[r2SCAN+rVV10] ZnMgP4 in P21/c: formation energy = -0.39 eV per atom
[HSE06] caesium iodide in Cmcm: formation energy = -1.67 eV per atom; vs observed: CsI (Pm-3m): formation enthalpy -346.6 kJ/mol (298.15 K, evaluated thermochemical data)
[r2SCAN] ZnCo4Si3 in R3: formation energy = -0.34 eV per atom
[r2SCAN+rVV10] HgAgSBr in Pmc21: formation energy = -0.35 eV per atom
[HSEsol] Cu3Cs3Sb2 in C2/m: formation energy = -0.24 eV per atom
[r2SCAN] LiMnN in P4/nmm: formation energy = -0.54 eV per atom
[PBE] Ni3Lu2Si in P63/mmc: formation energy = -0.66 eV per atom
[r2SCAN+U+rVV10] CoRb2Cl5 in P4/mmm: formation energy = -1.52 eV per atom
[r2SCAN+U] Be3Co2O5 in Cc: formation energy = -2.24 eV per atom
[PBE] RuPS in P21/c: formation energy = -0.67 eV per atom
[PBE] PbGeTe2 in R3m: formation energy = -0.22 eV per atom
[r2SCAN] dimagnesium silicate in P-3m1: formation energy = -3.01 eV per atom; vs observed: Mg2SiO4 (forsterite, Pnma): formation enthalpy -2177 kJ/mol (298.15 K)